First-principles data

[DFT-r2SCAN] CuLiS (P63/mmc, #194), biaxial ε∥ = +1%, (0001) plane: theoretical energy band gap = 1.25 eV; vs observed: CuLiS (phase not stated): optical gap = 2.0 eV (assuming indirect transition, sputtered film, optical transmission and reflection)
[DFT-PBE] Sc4InN5 (R-3m), +1.6% biaxial strain in the (0001) plane, other dimensions held: theoretical direct band gap = 1.502 eV
[DFT-r2SCAN] Ba2Cs2Cl3Br3 (Pmm2, #25): mass density = 3.208 g/cc, mean nearest-neighbour distance = 3.178 Å, cell length a = 6.065 Å, b lattice parameter = 8.720 Å, unit-cell parameter c = 8.678 Å, mean distance d_avg of the 6 nearest atoms from the Ba site = 3.095 Å
[DFT-r2SCAN] breithauptite (NiSb): cell length a = 3.926 Å, unit-cell parameter c = 5.130 Å, mass density = 8.752 g/cc, mean nearest-neighbour distance = 2.585 Å, shortest Ni–neighbor distance in the first coordination shell = 2.565 Å, distance from Ni to its farthest first-shell neighbor = 2.604 Å; vs observed: a = 3.94, c = 5.14 Å (NiAs type), density = 8.23 g/cm³ (breithauptite, specific gravity)
[DFT-PBE] Ta2Si3C5 (I-4m2, #119), biaxial ε∥ = +1.6%, (001) plane: N(E) within ~0.2 eV of EF = 0.421 states/eV per atom
[DFT-PBE] t-Bi2Pt, biaxial ε∥ = -4.5%, (0001) plane: theoretical energy band gap = 0.00 eV; vs observed: unstrained Bi2Pt (trigonal layered, P31m): band gap = 0 eV (metallic, no gap)
[PET-OMat-S+D3(BJ) (machine-learned potential)] W2Se3Te (P-6m2), P3m1 order with 15% unlike pairs: G_VRH = 36.43 GPa, VRH Young's modulus = 89.39 GPa, highest zone-center phonon frequency of the computed cell = 300.0 cm-1, energy measured from that of the P-3m1 ordering with an unlike-pair fraction of 20% = -1.228 meV atom⁻¹, Poisson's ratio (Hill) = 0.227
[PBE0] AlBN2 (P3m1, #156): theoretical direct band gap = 7.196 eV
[SevenNet-0 (machine-learned potential)] PbTi2ZrS6 (P4/mmm) (remark: doubtful: it relaxed to a cell whose proportions differ from the given one's by over 8%): formation energy per atom = -0.92 eV per atom
[PET-OMAD-S (machine-learned potential)] Hf2CSi (R-3m, #166) (remark: without LO-TO splitting): highest phonon wavenumber at q = 0 (without LO–TO splitting) = 589 cm-1
[PET-OMat-S (machine-learned potential)] Pd2AuAgLi2O4 (Pmm2, #25), biaxial ε∥ = +2%, (100) plane: average volume per atom = 13.2 Å³/atom
[DFT-r2SCAN] HfFeGe (P-62m): N(E) within ~0.2 eV of EF = 0.567 states/eV per atom
[DFT-PBEsol] Hf2GeSiO8 (I-4m2): theoretical energy band gap = 4.82 eV
[DFT-PBEsol] CrAgS2 (R3m, #160), biaxial ε∥ = -1.5%, (0001) plane: largest local magnetic moment (spin contribution) = 2.806 μB, energy difference ΔE with respect to the unstrained lattice = 3.234 meV atom⁻¹, direction-averaged in-plane stress σip (positive for tension) = -1.908 GPa; vs observed: CrAgS2 (R3m): ordered moment = 2.66 μB (for Cr, at 1.5 K, by neutron diffraction, on a powder)
[mBJ] Zn2SiO4 (I-42d) (remark: doubtful): direction-averaged hole mass mh (harmonic mean) = 3.422 m_e
[DFT-PBE] rutile HfO2, biaxial ε∥ = -2%, (001) plane (remark: without LO-TO splitting): highest phonon wavenumber at q = 0 (without LO–TO splitting) = 814 cm-1; vs observed: unstrained HfO2 (monoclinic, P21/c): highest zone-centre phonon = 774 cm⁻¹ (highest Raman-active mode, Raman spectroscopy)
[DFT-PBE] Al3In2PAs4 (Cm, #8) (remark: doubtful): direction-averaged optical dielectric constant = 11.05, n∞ (orientational average) = 3.324
[GFN1-xTB (tight binding)] wurtzite BAs: average volume per atom = 13.1 Å³/atom; vs observed: BAs (F-43m): volume = 13.63 Å³/atom (diffraction)
[SevenNet-l3i5+D3(BJ) (machine-learned potential)] Ga2AlN3 (P3m1), +0.75% biaxial strain in the (0001) plane: energy difference ΔE with respect to the unstrained lattice = 1.643 meV atom⁻¹, direction-averaged in-plane stress σip (positive for tension) = 3.091 GPa
[DFT-PBE] Mn2ZnAl (P4/mmm): magnetic moment = 1.25 μ_B/atom
[HSE06@PBE] AlGa3InY3N8 (Pm, #6), under uniaxial strain of +3% in the [001] direction, other dimensions fixed: theoretical direct band gap = 2.492 eV
[MACE-MPA-0 (machine-learned potential)] BaSrHfTiO6 (F-43m), -1.5% biaxial strain in the (001) plane: energy difference ΔE with respect to the unstrained lattice = 6.702 meV atom⁻¹, direction-averaged in-plane stress σip (positive for tension) = -5.450 GPa
[MACE-MPA-0 (machine-learned potential)] Zr3SrBa2O9 (P4/mmm, #123): elastic constant C44 = 73.39 GPa, Poisson's ratio (Hill) = 0.263, polycrystalline longitudinal sound velocity = 6.841 km s⁻¹, S-wave velocity of the polycrystalline material = 3.881 km s⁻¹, Debye temperature from elastic constants = 518.5 K
[DFT-r2SCAN] InAgI2 (I4/mcm, #140), biaxial ε∥ = -1%, (110) plane: average volume per atom = 33.5 Å³/atom
[PET-OMat-S (machine-learned potential)] B1 CdSe: average volume per atom = 23.7 Å³/atom; vs observed: CdSe (P63mc): volume = 28.05 Å³/atom (diffraction)
[DFT-PBEsol] chalcopyrite InAgTe2 (remark: doubtful: the gap is so narrow that the bands may be crossed or inverted): theoretical energy band gap = 0.08 eV; vs observed: band gap = 0.97 eV (chalcopyrite, 300 K)
[DFT-HSE06] CdI2-type MnI2, at p = 2 GPa (remark: not the ground state): theoretical energy band gap = 2.85 eV; vs observed: MnI2 (P-3m1): band gap = 4.4 eV (film, 1 layer, scanning tunnelling microscopy and spectroscopy)
[PET-OMat-S (machine-learned potential)] ScFeLa2O6 (P4/mmm, #123), at p = 3 GPa: average volume per atom = 12.5 Å³/atom
[GFN1-xTB (tight binding)] ZrSi2N4 (Pm, #6): average volume per atom = 12.7 Å³/atom
[DFT (LDA)] Si2CO6 (C2, #5): formation energy per atom = -2.39 eV per atom
[DFT-PBEsol] MoTe2, two-dimensional structure, -1% equibiaxial in-plane strain: E_vac − E_CBM = 3.71 eV
[PET-OMAD-S+D3(BJ) (machine-learned potential)] SnF4 (I4/mmm, #139), biaxial ε∥ = -1.6%, (001) plane: average volume per atom = 12.7 Å³/atom; vs observed: unstrained SnF4 (I4/mmm): volume = 13.01 Å³/atom (diffraction)